First-principles data

cubic TaO (tantalum monoxide) (Pm-3m) by r2SCAN meta-GGA → formation energy -2.16 eV atom⁻¹
triclinic CuV2O6 (copper metavanadate) (P-1) by HSEsol → formation energy -2.06 eV atom⁻¹
tetragonal Ag3GeTe4 (I-42m) by r2SCAN+rVV10 → formation energy -0.04 eV atom⁻¹
hexagonal Rh3Fe (P63/mmc) by r2SCAN meta-GGA → formation energy -0.10 eV atom⁻¹
B4 magnesium selenide by r2SCAN meta-GGA → formation energy -1.47 eV atom⁻¹; vs observed: MgSe (phase not stated): formation enthalpy = -65.2 kcal/mol (298 K)
rhombohedral IrKS2 (R-3m) by r2SCAN meta-GGA → formation energy -0.88 eV atom⁻¹
tetragonal ZnCuAgGeTe4 (I-4) by r2SCAN+rVV10 → formation energy -0.18 eV atom⁻¹
tetragonal Ru3CoCa2Ge4 (P-4m2) by r2SCAN meta-GGA → formation energy -0.50 eV atom⁻¹
tetragonal MnLa2Sb4 (P-4m2) by r2SCAN meta-GGA → formation energy -0.92 eV atom⁻¹
orthorhombic Sc5Te2 (Cmcm), treated as non-magnetic by r2SCAN meta-GGA → formation energy -0.74 eV atom⁻¹
rhombohedral Mg3TeO6 (magnesium orthotellurate) (R-3) by r2SCAN meta-GGA → formation energy -2.34 eV atom⁻¹
La2Co3RuGe4 (P-4m2) by r2SCAN meta-GGA → formation energy -0.57 eV atom⁻¹
tetragonal Ni3Hf4P8 (P-4m2) by r2SCAN meta-GGA → formation energy -0.96 eV atom⁻¹
rhombohedral HfLi2TeO6 (R3) by r2SCAN meta-GGA → formation energy -2.33 eV atom⁻¹
mcconnellite (cuprous chromite) by r2SCAN+U → formation energy -1.76 eV atom⁻¹; vs observed: formation enthalpy = -670.8 kJ/mol (delafossite 3R, powder, 298 K, third-law analysis of literature emf data with measured heat capacity)
tetragonal SnPt5Si (P4/mmm) by r2SCAN+rVV10 → formation energy -0.58 eV atom⁻¹